First-principles data

Within DFT (PBE), GeSiO4 (space group Cmmm) (on the lattice of SnSiO4) (remark: without LO-TO splitting) is found to have a highest phonon wavenumber at q = 0 (without LO–TO splitting) of 692 cm⁻¹. orthorhombic lithium lanthanum cadmium arsenide (LiLaCdAs₂) (space group Pmmm, No. 47) was studied in PET-OMat-S (machine-learned potential), where its incompressibility equals 54 GPa. Within r2SCAN meta-GGA, monoclinic titanium orthosilicate (space group C2, No. 5) (remark: doubtful: it includes the strain energy of another functional's geometry) is found to have a formation enthalpy of -3.12 eV atom⁻¹. Within SevenNet-l3i5 (machine-learned potential), orthorhombic ordered Hf₀.₂₅Zr₀.₇₅Se₂ (space group Amm2, No. 38) (remark: doubtful: it relaxed to a cell whose proportions differ from the given one's by over 8%) is found to have a cell volume per atom of 24.1 Å3/atom. Within DFT (PBEsol), monoclinic platinum germanide (Pt₃Ge) (space group C2/m, No. 12) is found to have a min. Ge–1NN distance of 2.446 Å and a first-shell Ge bond distance (max.) of 2.587 Å. Within HSE06@PBE, orthorhombic ordered GeS₀.₅Se₀.₅ (space group Pmn2₁, No. 31) (under +1.2% shear between [100] and [001]) (remark: doubtful: the step to a band edge, which was taken from another method's bands, may not hold here) is found to have a calculated band gap of 1.56 eV. When unstrained GeS0.5Se0.5 (alloy, Pnma) is measured, the band gap is 1.38 eV (polarised absorption and photoreflectance). Within DFT (PBE), a two-dimensional crystal of MoSSe (uniaxial strain ε_yy = -0.8%, y in-plane and ⊥ shortest lattice vector) (remark: doubtful) is found to have an orientationally averaged effective hole mass (harmonic average) of 0.667 m_e. tetragonal vanadium(II) fluoride (space group P4₂/mnm, No. 136) (ε_biax = +1% in the (001) plane, all other strains zero) was studied in WC+U, where its magnetization M equals 1.00 μ_B/atom. hexagonal Au-Cu-In compound AuCu₃In₂ (space group P6̄m2, No. 187) was studied in WC, where its calculated band gap equals 0.00 eV. tetragonal ordered Ba₀.₅Ca₀.₅Pd₂Sb₂ (space group I4/mmm, No. 139) was studied in DFT-LDA (remark: doubtful: it includes the strain energy of another functional's geometry), where its formation enthalpy equals -0.61 eV atom⁻¹. Within PBE+D3(BJ), monoclinic WSeTe (space group Pm, No. 6) is found to have a cell volume per atom of 22.4 Å3/atom. monoclinic CrMoCN (space group Cm, No. 8) was studied in DFT (PBEsol), where its DOS within ~0.4 eV of E_F equals 0.668 states/eV per atom. Within DFT-LDA, tetragonal sodium lanthanum zirconium oxide (NaLaZr₂O₆) (space group I4̄2m, No. 121) (+2% (001) biaxial strain) is found to have a cell volume per atom of 13.4 Å3/atom. Within SCAN, wurtzite MgO (space group P63mc) (at 6 GPa) is found to have a calculated minimum direct band gap of 4.299 eV. As measured, MgO (Fm-3m) at ambient pressure has a band gap of 7.8 eV. tetragonal MoO₂Se (space group P4/mmm, No. 123) was studied in DFT (PBE), where its elastic stiffness c13 equals 27.60 GPa, its elastic stiffness c33 equals 220.8 GPa, its elastic stiffness c44 equals 31.48 GPa, its polycrystalline Poisson's ratio ν (Hill average) equals 0.279, its longitudinal wave velocity of the polycrystalline aggregate equals 7.066 km/s and its aggregate shear-wave velocity V_S equals 3.914 km/s. Within DFT (PBEsol), orthorhombic hafnium molybdenum ruthenium silicide (Hf₂MoRu₃Si₃) (space group Amm2, No. 38) is found to have a formation enthalpy of -0.79 eV atom⁻¹. Within MACE-MPA-0 (machine-learned potential), tetragonal Cr-Fe-Co compound CrFe₂Co (space group I4/mmm, No. 139) is found to have an incompressibility of 115 GPa. Within DFT (PBEsol), trigonal NbSiC₂ (space group P3m1, No. 156) (-2.4% [0001] uniaxial strain) is found to have a cell volume per atom of 11.9 Å3/atom. rhombohedral zinc hafnium tin oxide (Zn₂HfSnO₆) (space group R3, No. 146) (+0.8% (101̄0) biaxial strain) was studied in HSE06@PBE, where its calculated minimum direct band gap equals 4.215 eV. Within r2SCAN meta-GGA, MnN (space group P63mc) (+2% biaxial strain in the (0001) plane, other dimensions held) is found to have a DOS within ~0.2 eV of E_F of 0.589 states/eV per atom, a Fermi velocity averaged over the Fermi surface of 3.916 10⁵ m/s, a spin polarization around the Fermi energy of 8.98 % and a largest local magnetic moment (spin contribution) of 2.393 Bohr magnetons. Experimentally, unstrained MnN (θ, tetragonally distorted rocksalt, I4/mmm) has an ordered moment of 3.3 μB (for Mn, 298 K, neutron powder diffraction). Within PW91, cubic Tm-Li-In compound TmLi₂In (space group Fm3̄m, No. 225) is found to have a DOS within ~0.2 eV of E_F of 2.319 states/eV per atom, a Fermi velocity averaged over the Fermi surface of 0.979 10⁵ m/s, a spin polarization around the Fermi energy of -83.17 % and a largest local magnetic moment (spin contribution) of 1.364 Bohr magnetons. MoSi2C3 (space group Imm2) (-0.75% uniaxial strain along [100]) was studied in DFT (PBE), where its DOS within ~0.2 eV of E_F equals 0.435 states/eV per atom, its total energy per atom referenced to zero strain equals 0.689 meV atom⁻¹ and its uniaxial stress σ (positive in tension) equals -2.388 GPa. monoclinic HfSi₃O₈ (space group C2, No. 5) (+1.6% strain along the [001] axis, no transverse cell relaxation) was studied in DFT (PBE), where its calculated minimum direct band gap equals 5.053 eV. A two-dimensional crystal of Bi₃AsSe₆ (uniaxial Δa/a_0 = +1.2%, with a the shortest lattice vector) was studied in PBE0@PBE, where its calculated minimum direct band gap equals 2.221 eV. trigonal ordered Cd₀.₅Hg₀.₅S (space group P3m1, No. 156) (+1% [0001] uniaxial strain) was studied in DFT (PBE), where its lowest Γ-point phonon frequency excluding acoustic modes (imaginary reported as negative) equals 31.62 cm⁻¹. Within rigid-ion Morse (force field), rhombohedral ordered Mg₀.₅Zn₀.₅SiO₃ (space group R3, No. 146) is found to have a cell volume per atom of 9.2 Å3/atom. Ti3TaSi3Ge (space group Pm) was studied in PET-OMat-S (machine-learned potential), where its incompressibility equals 151 GPa. Within HSE06@PBE, tetragonal Rb₂Mg₂SbBi (space group P4mm, No. 99) (+2% [001] uniaxial strain) is found to have a calculated band gap of 1.13 eV. Within rigid-ion Morse (force field), orthorhombic ordered Sn₀.₅Si₀.₅O₂ (space group Pmn2₁, No. 31) (-2.4% (001) biaxial strain) is found to have a total energy per atom referenced to zero strain of 14.97 meV atom⁻¹ and a mean in-plane stress σ_∥ (positive = tensile) of -10.10 GPa. Zn5In (space group R32) was studied in PET-OMAD-S (machine-learned potential), where its G_H equals 22.49 GPa, its Hill Young's modulus E_H equals 60.59 GPa, its elastic stiffness c11 equals 117.6 GPa, its elastic stiffness c12 equals 73.04 GPa, its elastic stiffness c13 equals 47.17 GPa and its elastic stiffness c33 equals 67.02 GPa. Within DFT (PBE), monoclinic Pd-Fe compound Pd₃Fe (space group C2/m, No. 12) is found to have a magnetization M of 1.02 μ_B/atom. Experimentally, Pd3Fe (Cu3Au type, Pm-3m) has a saturation moment per atom of 1.1 μB (atomically ordered, low temperature). Within DFT (PBE), tetragonal Sn₃STe₂ (space group I4/mmm, No. 139) (remark: doubtful: it includes the strain energy of another functional's geometry) is found to have a formation enthalpy of -0.26 eV atom⁻¹.